C10H8Br2CdN2 (Pban): calculated and measured properties

Volume: calculated: r2SCAN+rVV10 12.32 Å³/atom | experiment: 12.55 Å³/atom (293 K, diffraction)